DFT results

* WC-type niobium(III) nitride: DFT (PBE) volume 10.9 Å³ per atom; vs experiment: volume = 10.44 Å³/atom (diffraction)
* Cs$_{4}$Bi$_{2}$AsCl$_{3}$ (Cm, monoclinic): DFT (PBEsol) volume 46.1 Å³ per atom
* CoNi$_{2}$Si$_{6}$ (Immm, orthorhombic): r2SCAN meta-GGA volume 12.7 Å³ per atom
* AlGaP$_{2}$ (P-4m2, tetragonal): DFT (PBE) volume 20.9 Å³ per atom
* MgZnO$_{2}$ (R-3m, rhombohedral): DFT (PBE) volume 9.9 Å³ per atom
* SnPbSeS (I-4m2, tetragonal): DFT (PBEsol) volume 26.1 Å³ per atom
* WMo$_{2}$ (Fmmm, orthorhombic): EAM (force field) volume 15.8 Å³ per atom
* Sc3AlN4 (P2/c): PET-OMAD-S (machine-learned potential) volume 10.5 Å³ per atom
* Rb$_{2}$N$_{2}$O$_{3}$SeS$_{2}$ (Pm, monoclinic): DFT (PBEsol) volume 22.7 Å³ per atom
* β-molybdenum(IV) telluride: DFT-LDA volume 24.8 Å³ per atom; vs experiment: MoTe2 (P63/mmc): volume = 24.96 Å³/atom (diffraction)
* Mg2CdZnO4 (Pm): DFT-LDA volume 12.6 Å³ per atom
* Tl2Ga2SSe3 (P3m1): r2SCAN+D3(BJ) volume 27.0 Å³ per atom
* Al$_{2}$NP (P3m1, trigonal): PET-MAD-S 1.6+D3(BJ) (machine-learned potential) volume 14.7 Å³ per atom
* rhombohedral molybdenum(IV) sulfide: PBE+D3(BJ) volume 17.2 Å³ per atom; vs experiment: volume = 17.61 Å³/atom (diffraction)
* NbSi2C3 (P3m1): MACE-MPA-0 (machine-learned potential) volume 11.9 Å³ per atom
* W$_{2}$MoGeSi$_{5}$ (Fmm2, orthorhombic): DFT-LDA volume 13.4 Å³ per atom